Calculated properties

MACE-MPA-0+D3(BJ) (machine-learned potential) run on trigonal CdHgS2 (P3m1) (remark: without LO-TO splitting) finished: highest-frequency Γ mode without LO–TO splitting = 284 cm^-1
PBE+D3 run on tetragonal BaCu2S2, uniaxially strained by +2% along [100] (remark: without LO-TO splitting) finished: highest-frequency Γ mode without LO–TO splitting = 287 cm^-1
DFT (PBEsol) run on cubic MgAg2In (Fm-3m), lattice parameters set to LiAg2In values (remark: without LO-TO splitting) finished: highest-frequency Γ mode without LO–TO splitting = 234 cm^-1
PET-OMat-S (machine-learned potential) run on InSe, ultrathin sheet, +2% equibiaxial in-plane strain (remark: without LO-TO splitting) finished: highest-frequency Γ mode without LO–TO splitting = 208 cm^-1
MACE-MPA-0 (machine-learned potential) run on trigonal AgAuO2 (P-3m1) (remark: without LO-TO splitting) finished: highest-frequency Γ mode without LO–TO splitting = 337 cm^-1
PET-OMat-S (machine-learned potential) run on TaSbO5 (Pm) (remark: without LO-TO splitting) finished: highest-frequency Γ mode without LO–TO splitting = 856 cm^-1
PET-OMat-S (machine-learned potential) run on Nb2NiCo3 (P63/mmc) (remark: without LO-TO splitting) finished: highest-frequency Γ mode without LO–TO splitting = 355 cm^-1
DFT (PBEsol) run on Sr2Y2CP2 (P-6m2) (remark: without LO-TO splitting) finished: highest-frequency Γ mode without LO–TO splitting = 431 cm^-1
MACE-MPA-0 (machine-learned potential) run on tetragonal HfNbC2 (P4/mmm) (remark: without LO-TO splitting) finished: highest-frequency Γ mode without LO–TO splitting = 589 cm^-1
DFT (LDA) run on ZrNbSiN (R3m) (remark: without LO-TO splitting) finished: highest-frequency Γ mode without LO–TO splitting = 553 cm^-1
DFT (r2SCAN) run on trigonal ZnAl2 (P-3m1), (0001)-plane biaxial strain: -3%, cell clamped out of plane (remark: doubtful: the k-mesh, or the interpolation on it, may be too coarse; without LO-TO splitting) finished: highest-frequency Γ mode without LO–TO splitting = 305 cm^-1
PET-OMat-S (machine-learned potential) run on trigonal InAgCu2 (P-3m1) (remark: without LO-TO splitting) finished: highest-frequency Γ mode without LO–TO splitting = 194 cm^-1
DFT (PBE) run on monoclinic Cd2ZnTe3 (Cm) (remark: without LO-TO splitting) finished: highest-frequency Γ mode without LO–TO splitting = 163 cm^-1
Tersoff (force field) run on monoclinic SiGe (Cm), -1.6% equibiaxial strain in (010) (remark: without LO-TO splitting) finished: highest-frequency Γ mode without LO–TO splitting = 530 cm^-1 [experimental value: Si0.5Ge0.5 (diamond-type random alloy, Fd-3m): highest zone-centre phonon 490 cm⁻¹ (film, 300 K, Raman scattering)]
DFT (PBE) run on zinc-blende AlN, -2% equibiaxial strain in (111) (remark: without LO-TO splitting) finished: highest-frequency Γ mode without LO–TO splitting = 672 cm^-1 [experimental value: AlN (F-43m): highest zone-centre phonon 646 cm⁻¹ (film, infrared spectroscopic ellipsometry)]
DFT (PBEsol) run on rhombohedral NaCrSe2 (R-3m), lattice parameters set to NaCrS2 values (remark: without LO-TO splitting) finished: highest-frequency Γ mode without LO–TO splitting = 296 cm^-1
PET-OMat-S (machine-learned potential) run on monoclinic In3AlAs4 (Cm) (remark: without LO-TO splitting) finished: highest-frequency Γ mode without LO–TO splitting = 317 cm^-1
PBEsol+U run on trigonal MgZnSe2 (P3m1) (remark: without LO-TO splitting) finished: highest-frequency Γ mode without LO–TO splitting = 291 cm^-1
DFT (r2SCAN) run on rhombohedral SrCN2 (R-3m), lattice parameters set to CaCN2 values (remark: without LO-TO splitting) finished: highest-frequency Γ mode without LO–TO splitting = 2196 cm^-1
DFT (PBEsol) run on Li2MgPb (Fm-3m), on the lattice of Li2CdPb (remark: without LO-TO splitting) finished: highest-frequency Γ mode without LO–TO splitting = 320 cm^-1
DFT (r2SCAN) run on L12 Pd3Au, (110)-plane biaxial strain: +2%, cell clamped out of plane (remark: without LO-TO splitting) finished: highest-frequency Γ mode without LO–TO splitting = 181 cm^-1
MACE-MPA-0 (machine-learned potential) run on orthorhombic WRuIrCo (Pmmm) (remark: without LO-TO splitting) finished: highest-frequency Γ mode without LO–TO splitting = 203 cm^-1
SevenNet-0 (machine-learned potential) run on rhombohedral PbSi3 (R3m) (remark: doubtful: it relaxed to a cell whose proportions differ from the given one's by over 8%; without LO-TO splitting) finished: highest-frequency Γ mode without LO–TO splitting = 450 cm^-1
PET-MAD-S 1.6 (machine-learned potential) run on B1 InN (remark: without LO-TO splitting) finished: highest-frequency Γ mode without LO–TO splitting = 285 cm^-1 [experimental value: InN (F-43m): highest zone-centre phonon 457 cm⁻¹ (film, Raman scattering)]
PET-OMAD-S (machine-learned potential) run on hexagonal TaNb4P5 (P-6m2) (remark: without LO-TO splitting) finished: highest-frequency Γ mode without LO–TO splitting = 392 cm^-1
BLYP run on rhombohedral SrZrN2 (R-3m), -2.4% equibiaxial strain in (0001) (remark: without LO-TO splitting) finished: highest-frequency Γ mode without LO–TO splitting = 594 cm^-1
DFT (LDA) run on ScYN2 (P4/mmm) (remark: without LO-TO splitting) finished: highest-frequency Γ mode without LO–TO splitting = 541 cm^-1
bond-order (force field) run on zinc-blende GaAs (F-43m), uniaxially strained by +4.5% along [110] (remark: without LO-TO splitting) finished: highest-frequency Γ mode without LO–TO splitting = 298 cm^-1 [experimental value: unstrained GaAs (F-43m): highest zone-centre phonon 268.2 cm⁻¹ (far-infrared ellipsometry)]
DFT (r2SCAN) run on monoclinic KNaH2S2 (Pm), -1.5% equibiaxial strain in (001) (remark: without LO-TO splitting) finished: highest-frequency Γ mode without LO–TO splitting = 2650 cm^-1
PET-OMat-S (machine-learned potential) run on trigonal InVNAs (P3m1) (remark: without LO-TO splitting) finished: highest-frequency Γ mode without LO–TO splitting = 532 cm^-1
DFT (r2SCAN) run on AgBiPCl, sheet, +2% biaxial strain in its plane (remark: without LO-TO splitting) finished: highest-frequency Γ mode without LO–TO splitting = 297 cm^-1
DFT (PBEsol) run on trigonal Ga3AlP4 (P3m1), lattice parameters set to Ga3AlAs4 values (remark: without LO-TO splitting) finished: highest-frequency Γ mode without LO–TO splitting = 385 cm^-1